Simulation summary

- AgAuH2S2 in P2/c: r²SCAN+D4 cell volume per atom 18.3 Å3/atom
- MgKSb in P4/nmm: hybrid DFT (HSE06) cell volume per atom 32.0 Å3/atom [expt.: volume = 31.65 Å³/atom (diffraction)]
- InCuMg in P6_3/mmc: DFT (PBEsol) cell volume per atom 17.9 Å3/atom
- Nb5B3C in Cmcm: DFT (r2SCAN) cell volume per atom 12.3 Å3/atom